{"compound": "Hg2Zn2(SO4)3", "space_group": "C2/c", "method": "DD-r2SCANH with spin-orbit coupling", "theoretical band-gap energy [eV]": 5.39}
{"compound": "Zn3MoN4", "space_group": "Pmn2_1", "method": "HSE06 hybrid DFT", "theoretical band-gap energy [eV]": 3.29}
{"compound": "SnS (tin monosulfide)", "space_group": "P2_1/m", "experimental value": "SnS (orthorhombic layered, Pnma): band gap 1.15 eV (80 K, optical absorption)", "method": "HSE06 hybrid DFT", "theoretical band-gap energy [eV]": 0.63}
{"compound": "ScHfReC3", "space_group": "P-6m2", "method": "r2SCAN meta-GGA", "theoretical band-gap energy [eV]": 0.00}
{"compound": "trirutile Al2TeO6", "method": "HSE06 hybrid DFT", "theoretical band-gap energy [eV]": 4.24}
{"compound": "LiLaCu2P2", "space_group": "P-3m1", "method": "r2SCAN meta-GGA", "theoretical band-gap energy [eV]": 0.00}
{"compound": "Ba3TiO5", "space_group": "Amm2", "method": "r2SCAN meta-GGA", "theoretical band-gap energy [eV]": 2.32}
{"compound": "Ca2GaNbO6", "space_group": "R3", "method": "HSE06 hybrid DFT", "theoretical band-gap energy [eV]": 5.36}
{"compound": "BaPo(BO3)2", "space_group": "R-3", "method": "HSE06 hybrid DFT", "theoretical band-gap energy [eV]": 4.72}
{"compound": "Te3Cl2", "space_group": "C2221", "experimental value": "Te3Cl2 (P21/c): band gap 1.35 eV (single crystal, electrical conductivity vs temperature)", "method": "HSE06 hybrid DFT", "theoretical band-gap energy [eV]": 0.81}
{"compound": "B2 LaMg", "space_group": "Pm-3m", "experimental value": "band gap 0 eV (a metal, no gap)", "method": "r2SCAN meta-GGA", "theoretical band-gap energy [eV]": 0.00}
{"compound": "Pb3Sb2Se5Br2", "space_group": "P-3m1", "method": "HSE06+D3", "theoretical band-gap energy [eV]": 0.84}
{"compound": "garnet-type Cd3Sc2Ge3O12", "method": "HSE06 hybrid DFT", "theoretical band-gap energy [eV]": 4.18}
{"compound": "ZrMoP", "space_group": "P-62m", "method": "DFT (PBE)", "theoretical band-gap energy [eV]": 0.00}
{"compound": "K6MnSe4", "space_group": "P6_3mc", "method": "r2SCAN+rVV10", "theoretical band-gap energy [eV]": 1.84}
{"compound": "SrTeO3 (strontium tellurite)", "space_group": "P2_1/m", "method": "HSE06 hybrid DFT", "theoretical band-gap energy [eV]": 3.09}
{"compound": "La4Nb3O12(AsO4)", "space_group": "P-4", "method": "r2SCAN meta-GGA", "theoretical band-gap energy [eV]": 4.64}
{"compound": "TlGeBr3", "space_group": "R-3", "method": "r2SCAN meta-GGA", "theoretical band-gap energy [eV]": 3.55}
{"compound": "RaBaNH", "space_group": "R-3m", "method": "r2SCAN+rVV10", "theoretical band-gap energy [eV]": 1.61}
{"compound": "BaPbCl4", "space_group": "I41/amd", "method": "HSE06 hybrid DFT", "theoretical band-gap energy [eV]": 5.06}
{"compound": "K3TlF4", "space_group": "R3m", "method": "HSE06 hybrid DFT", "theoretical band-gap energy [eV]": 4.69}
{"compound": "In2(CN2)3", "space_group": "C2/m", "method": "HSE06 hybrid DFT", "theoretical band-gap energy [eV]": 3.52}
{"compound": "PdGe2S2", "space_group": "R-3", "method": "r2SCAN meta-GGA", "theoretical band-gap energy [eV]": 0.00}
{"compound": "Hg3Zn2(PO4)2", "space_group": "P21/c", "method": "HSE06 hybrid DFT", "theoretical band-gap energy [eV]": 3.21}
{"compound": "LiAgCl2", "space_group": "Pmn21", "method": "HSE06 hybrid DFT", "theoretical band-gap energy [eV]": 3.90}
{"compound": "InBF4 (indium(I) tetrafluoroborate)", "space_group": "F-43m", "method": "HSE06 hybrid DFT", "theoretical band-gap energy [eV]": 5.37}
{"compound": "LiCd2InTe4", "space_group": "I-42m", "method": "r2SCAN+rVV10", "theoretical band-gap energy [eV]": 1.62}
{"compound": "In2AsP3O12", "space_group": "P6_3", "method": "PBE0", "theoretical band-gap energy [eV]": 6.13}
{"compound": "KCuS", "space_group": "Cmcm", "method": "HSE06 hybrid DFT", "theoretical band-gap energy [eV]": 2.95}
{"compound": "TaI3F6", "space_group": "P1", "method": "r2SCAN+D4", "theoretical band-gap energy [eV]": 1.57}
{"compound": "BaHg2P2", "space_group": "P-3m1", "method": "HSE06 hybrid DFT", "theoretical band-gap energy [eV]": 0.00}
{"compound": "NbS2ICl", "space_group": "Cm", "method": "HSE06 hybrid DFT", "theoretical band-gap energy [eV]": 1.05}